a Pourbaix diagram (r2SCAN, with tabulated energies of ions and oxides) run on RhPt2Cu (R-3m), pH: 0 finished: Pourbaix decomposition energy at pH 0 and 0.8 V = 0.36 eV atom⁻¹, fraction of non-O, non-H atoms dissolved or released as gas at pH 0 and 0.8 V = 25 %, volume of oxygen-bearing solid decomposition products relative to the original volume at 0.8 V and pH 0 = 0.6